CsLiCu2Br4 (I222), uniaxial strain ε = +0.5% along [100] by vdW-DF3-opt1 => strain energy 0.014 meV/atom, stress along the uniaxial loading direction (positive for tension) 0.076 GPa
LaCoH6 (R-3m), -1.5% (0001) biaxial strain by LDA => atomic volume 7.7 Å³/atom
Rb2NaInI4 (P2/m), +0.75% (100) biaxial strain by PET-OMAD-S+D3(BJ) (machine-learned potential) => atomic volume 39.6 Å³/atom
LaS2 (Pma2) by GGA-PBEsol => atomic volume 22.0 Å³/atom; vs experimental value: LaS2 (Pnma): volume 22.93 Å³/atom (diffraction)